Simulation summary

crystal & symmetry & system & theory & remark & volume per atom [Å3/atom] & experimental value \\
\hline
ordered Al$_{0.875}$In$_{0.125}$As & #164 & - & MACE-MPA-0 (machine-learned potential) & - & 19.3 & - \\
Ta$_{4}$RhFe$_{3}$ & #123 & - & hybrid DFT (HSE06) & doubtful & 15.2 & - \\
LaPtAu2 & C2/c & +1.6% uniaxial strain along [100] & DFT (PBEsol) & - & 21.2 & - \\
In$_{4}$NAs$_{3}$ & #25 & (001)-plane biaxial strain: -0.75% & DFT (PBEsol) & - & 24.3 & - \\
Fe5CoGa2 & Pbam & - & DFT (r2SCAN) & - & 12.1 & - \\
Cu$_{2}$InSn & #59 & Pmmn before relaxation & DFT (PBEsol) & - & 18.1 & - \\
Cr$_{2}$Ru & #227 & at 1.5 GPa & CHGNet 0.3.0 (machine-learned potential) & - & 12.2 & - \\
Sc$_{2}$STe$_{2}$ & #166 & - & vdW-DF2 & - & 29.3 & - \\
CrTa$_{4}$NbGe$_{6}$ & #10 & - & DFT (r2SCAN) & - & 17.8 & - \\
Ta$_{2}$Mo$_{5}$ & #166 & (10-10)-plane biaxial strain: +1% & DFT (r2SCAN) & - & 16.4 & - \\
SrLiZnAs2 & I-4m2 & - & PET-MAD-S 1.6 (machine-learned potential) & - & 20.7 & - \\
Ta$_{5}$MoSi$_{4}$ & #83 & - & PET-OMat-S (machine-learned potential) & - & 15.6 & - \\
gallium antimonide (GaSb) & #225 & - & DFT (r2SCAN) & - & 23.6 & - \\
AuAg$_{4}$ & #87 & - & DFT (PBEsol) & - & 16.7 & - \\
Ti$_{2}$Ni$_{4}$ZnAl & #164 & -2.4% axial strain in the [1-100] direction & BEEF-vdW & - & 13.4 & - \\
NbAu2 & P6/mmm & +1% biaxial strain in the (0001) plane & rMS-RPBEl & - & 17.2 & unstrained NbAu2 (P6/mmm): volume 16.69 Å³/atom (diffraction) \\
TiMoNiSi$_{3}$ & #38 & - & MACE-MPA-0 (machine-learned potential) & - & 13.5 & - \\
LaYTa$_{2}$O$_{8}$ & #3 & - & CHGNet 0.3.0 (machine-learned potential) & - & 13.4 & - \\
Au$_{2}$PSe & #166 & - & DFT (PBEsol) & - & 18.2 & - \\
ordered GaAs$_{0.5}$Sb$_{0.5}$ & #160 & - & SevenNet-l3i5 (machine-learned potential) & - & 26.4 & - \\
CoCu$_{5}$ & #12 & - & DFT (PBEsol) & - & 11.2 & - \\
rock salt thallium chloride & #225 & - & MS2 & - & 32.8 & TlCl (Pm-3m): volume 29.68 Å³/atom (diffraction) \\
Ti$_{3}$NbMn$_{4}$ & #47 & - & PET-OMat-S (machine-learned potential) & - & 13.6 & - \\
SnSc$_{4}$Te$_{7}$ & #164 & - & rev-vdW-DF2 & - & 30.1 & - \\
CdSr$_{2}$O$_{3}$ & #15 & - & MACE-MPA-0 (machine-learned potential) & - & 16.1 & - \\
Ti$_{8}$NiCd$_{3}$ & #123 & - & r²SCAN+rVV10 & - & 17.1 & - \\
YPd$_{5}$Se & #123 & +1.5% axial strain in the [001] direction & PET-OMAD-S (machine-learned potential) & - & 16.9 & - \\
NbS2 & R3m & - & GFN1-xTB (tight binding) & doubtful: it relaxed to a cell whose proportions differ from the given one's by over 8% & 15.5 & - \\
BaScIn$_{2}$O$_{6}$ & #148 & - & DFT (r2SCAN) & - & 15.5 & - \\
Hf$_{2}$Ir$_{2}$Co$_{2}$InPb & #115 & - & DFT (r2SCAN) & - & 17.3 & - \\
Ta$_{4}$Ru$_{2}$NiAl$_{9}$ & #99 & (001)-plane biaxial strain: -1.5% & SevenNet-l3i5 (machine-learned potential) & - & 15.2 & - \\
YTi$_{2}$N$_{3}$ & #139 & (001)-plane biaxial strain: +1% & TM & - & 11.4 & - \\